First-principles data

With HSE06, we obtain for Ta$_2$SrK$_2$O$_7$ (space group I4/mmm, tetragonal) a computed min. direct gap of 4.10 eV. Calculations on K4Zn3F10 (space group I4/mmm) with r²SCAN+rVV10 yield an average surface energy of the equilibrium crystal shape of 0.46 J/m^2, a fraction of the Wulff shape covered by the predominant {hkl} family of 50 %, a flatness of the equilibrium crystal habit of 1.814, an elongation of the equilibrium crystal shape of 1, a sphericity Ψ of the equilibrium particle shape of 0.80 and a formation energy of a 5-nanometer particle of -2.831 eV per atom. Calculations on Lu$_3$SeS$_2$ (space group P$\bar{3}$m1, trigonal) with r2SCAN yield a mean atomic volume of 20.2 Å^3/atom. Calculations on Ti$_2$MgO$_4$ (space group I4$_1$/a, tetragonal) with r²SCAN+U yield a shear elastic modulus of 66 GPa and a Young modulus of 174 GPa. With r2SCAN, we obtain for Sc2AgSi2 (space group P4/mbm) a shear elastic modulus of 68 GPa and a Young modulus of 167 GPa. Calculations on BaPd6Ga4 (space group P-6m2) with r2SCAN yield an enthalpy of formation of -0.70 eV per atom. Calculations on Ga$_2$Cu$_4$Sr (space group I4/mcm, tetragonal) with r2SCAN yield a D$_{calc}$ of 7.06 g/cm3, a decomposition energy ΔE$_d$ (compound minus competing phases) of 30 meV/atom, a cohesive energy of the solid of 3.52 eV per atom and a N(E$_F$) of 0.39 per eV per atom. With HSE06+D3, we obtain for ordered GaSb$_{0.5}$P$_{0.5}$ (space group I$\bar{4}$2d, tetragonal) a magnetic moment per atom of 0.00 μB/atom. With PBEsol, we obtain for Bi$_2$BaO$_6$ (space group P$\bar{3}$1m, trigonal) a mean atomic volume of 17.3 Å^3/atom. Calculations on GeAs$_2$Se$_4$ (space group R$\bar{3}$m, rhombohedral) with HSE06+D3 yield a computed min. direct gap of 0.71 eV, a computed band-gap energy (incl. SOC) of 0.65 eV, a D$_{calc}$ of 5.93 g/cm3 and a decomposition energy ΔE$_d$ (compound minus competing phases) of 56 meV/atom. Calculations on ordered In$_{0.75}$Ga$_{0.25}$Bi (space group P$\bar{4}$3m, cubic) with r²SCAN+rVV10 yield a D$_{calc}$ of 8.02 g/cm3, a decomposition energy ΔE$_d$ (compound minus competing phases) of 85 meV/atom, a cohesive energy of the solid of 2.59 eV per atom and a N(E$_F$) of 0.55 per eV per atom. With r2SCAN, we obtain for Hf$_3$CeO$_8$ (space group P1, triclinic) a bulk elastic modulus of 211 GPa. Calculations on Al$_4$MnGd (space group Pmma, orthorhombic) with r2SCAN yield a mean atomic volume of 17.8 Å^3/atom. Calculations on the (201) face of potassium gallium sulfate (space group C2/m, monoclinic) with r2SCAN yield a specific surface energy of 0.44 J/m^2. With evGW0 from r²SCAN, we obtain for AgCd2InS4 (space group Pmn21) a minimum direct band gap (evGW0) of 2.14 eV. With r²SCAN+rVV10, we obtain for MgBi$_2$Te$_4$ (space group R$\bar{3}$m, rhombohedral) an energy cost of exfoliation per unit area (ΔE$_{exf}$) of 18.8 meV/Å² and an E$_{exf}$ (no vdW term) of 4.47 meV/Å². Calculations on the (01$\bar{1}$5) face of V$_2$TaC$_2$ (space group R$\bar{3}$m, rhombohedral) with r2SCAN yield a work function φ of 4.12 eV. With r²SCAN+rVV10, we obtain for the (100) surface of Tl2Zn3F8 (space group C2/m) a specific surface energy of 0.19 J/m^2. With the study of adsorption in HSE06+D4 (starting from r²SCAN's structures), we obtain for the (100) face of sodium silicide (space group C2/c, monoclinic) an adsorption energy ΔE_H calculated with HSE06+D4 of 0.51 eV. With r2SCAN, we obtain for cobalt carbonate (space group R$\bar{3}$c, rhombohedral) a mean atomic volume of 9.2 Å^3/atom. As measured, CoCO3 (R-3c) has a volume of 9.37 Å³/atom (diffraction). Calculations on ZnBa$_2$TeO$_6$ (space group C2/m, monoclinic) with HSE06 yield a computed min. direct gap of 3.95 eV. With r²SCAN+rVV10, we obtain for Sc3S2 (space group P63mc) a magnetic moment per atom of 0.18 μB/atom. With r2SCAN, we obtain for the (121) face of Ni$_4$Fe (space group I4/m, tetragonal) a specific surface energy of 2.15 J/m^2. Calculations on Pd$_3$Mo (space group R$\bar{3}$m, rhombohedral) with r2SCAN yield an enthalpy of formation of -0.03 eV per atom. Calculations on Y2C2S (space group C2/c) with r2SCAN yield a D$_{calc}$ of 4.51 g/cm3, a decomposition energy ΔE$_d$ (compound minus competing phases) of 49 meV/atom, a cohesive energy of the solid of 6.47 eV per atom and a N(E$_F$) of 0.25 per eV per atom. Calculations on the (103) face of T′-phase lanthanum cuprate with r2SCAN yield an E$_{vac}$ − E$_{VBM}$ of 5.16 eV. With r²SCANh, we obtain for Ir$_6$GaSc$_{17}$O$_{36}$ (space group P1, triclinic) a computed band-gap energy (incl. SOC) of 3.31 eV, a D$_{calc}$ of 6.13 g/cm3 and a decomposition energy ΔE$_d$ (compound minus competing phases) of 58 meV/atom. With r2SCAN, we obtain for Ir$_3$MnCa$_2$ (space group R$\bar{3}$m, rhombohedral) a shear elastic modulus of 53 GPa and a Young modulus of 141 GPa. Calculations on aluminum monosulfide (space group Pnnm, orthorhombic) with HSE06 yield a computed energy band gap of 2.58 eV. Calculations on Sn$_7$Au$_{12}$Rb$_2$ (space group P$\bar{6}$, hexagonal) (slab: large) with r2SCAN yield a ΔE$_{ads}$(COOH) at the r²SCAN level of -1.13 eV and an E$_{ads}$(COOH) − E$_{ads}$(HCOO) (r2SCAN) of 0.977 eV. With HSE06, we obtain for ThCuRbTe$_3$ (space group Cmcm, orthorhombic) a computed min. direct gap of 1.79 eV. With r2SCAN, we obtain for MgCs$_2$Br$_4$ (space group Pnma, orthorhombic) a magnetic moment per atom of 0.00 μB/atom.